{"compound": "TaKS₂", "space_group": "R-3m, rhombohedral", "method": "r²SCAN", "magnetic moment [μB per atom]": 0.0}
{"compound": "Hg₂GeSe₄", "space_group": "I-4, tetragonal", "method": "r²SCAN+rVV10", "free path beyond which half of the heat is carried at 300 K by the Boltzmann equation in r2SCAN [nm]": 64.5, "mean lattice thermal conductivity with one isotope of each element at 300 K by the Boltzmann equation in r2SCAN [W/(m K)]": 1.11, "share of the heat-carrying phonons' scattering that is by four-phonon collisions at 300 K by the Boltzmann equation in r2SCAN [%]": 18, "lattice thermal conductivity in its best direction at 300 K by the Boltzmann equation in r2SCAN [W/(m K)]": 1.19}
{"compound": "GaRbO₂", "space_group": "P-62c, hexagonal", "method": "r²SCAN", "formation energy [eV per atom]": -2.0}
{"compound": "HgCd2", "space_group": "Fmm2", "method": "r²SCAN+rVV10", "density [g/cm³]": 10.61, "cohesive energy [eV/atom]": 1.12, "states at Fermi level [per eV per atom]": 0.294}
{"compound": "BeMgSe₂", "space_group": "I-42d, tetragonal", "method": "HSE06", "calculated least direct gap [eV]": 3.65}
{"compound": "RhCoNa₂O₄", "space_group": "P-3m1, trigonal", "method": "r²SCAN+U", "density [g/cm³]": 5.57, "energy above competing phases [meV/atom]": 52}
{"compound": "LuOF", "space_group": "R-3m, rhombohedral", "method": "optB86b-vdW", "formation energy [eV per atom]": -3.9}
{"compound": "AgY₂NaS₄", "space_group": "P2/m, monoclinic", "method": "r²SCAN", "calculated band gap [eV]": 2.2}
{"compound": "Ra₂H₃Br", "space_group": "P-3m1, trigonal", "method": "r²SCAN", "formation energy [eV per atom]": -1.1}
{"compound": "Ba₂GeS₃F₂", "space_group": "Pnma, orthorhombic", "method": "HSE06", "calculated band gap [eV]": 3.8}
{"compound": "BaRhSi3", "space_group": "I4mm", "method": "r²SCAN", "formation energy [eV per atom]": -0.5}
{"compound": "brannerite-type ZnV2O6", "space_group": "C2/m", "method": "r²SCAN+rVV10", "bulk modulus [GPa]": 103, "experiment": "bulk modulus 129 GPa (monoclinic ambient phase, 300 K, high-pressure synchrotron powder XRD)"}